formula & symmetry & case & functional & bulk modulus B0 [GPa] & experiment \\
\hline
Be2C3 & Pnnm & - & PBEsol & 148 & - \\
NaSrTlCl6 & P312 & - & MACE-MPA-0 (machine-learned potential) & 14 & - \\
K2Mg2AsP & P4mm & 1 + 1 superlattice & PBEsol & 31 & - \\
rock-salt TiC & Fm-3m & - & PET-OMAD-S (machine-learned potential) & 277 & bulk modulus 240 GPa \\
ordered BiSI0.75Cl0.25 & P3m1 & - & rVV10 & 24 & - \\
Sc2LuAlO6 & R-3 & - & PBEsol & 160 & - \\
RbGeAs & P3m1 & - & PBEsol & 33 & - \\
Cs2K2OI2 & I4/mmm & - & PBEsol & 13 & - \\
Co2PtNiAl2 & P4mm & - & PBEsol & 204 & - \\
Na2SnTeO6 & R3 & - & SevenNet-l3i5 (machine-learned potential) & 67 & - \\
ZrPd2Cd & Fm-3m & - & r2SCAN & 147 & - \\
Ir2Cu3Al3 & P-62m & - & PBEsol & 169 & - \\